Computed values

We ran r²SCAN+U on YbMnO3 [Pnma] and found that its average volume per atom is 11 Å^3/atom. Measurements on it find a volume of 11.02 Å³/atom (diffraction).